Calculated properties

Formula; Symmetry; Case; Theory; Cell volume per atom [Å3/atom]; observed
marcasite ruthenium diphosphide; -; -; AM05; 14.2; volume = 14.42 Å³/atom (diffraction)
ZrSi4C5; No. 156; -; DFT (PBEsol); 11.4; -
FeSi-type RuSi; P213; -2.25% biaxial strain in the (001) plane; DFT (PBEsol); 12.7; -
Ge2STe; Cm; -; rev-vdW-DF2; 25.0; -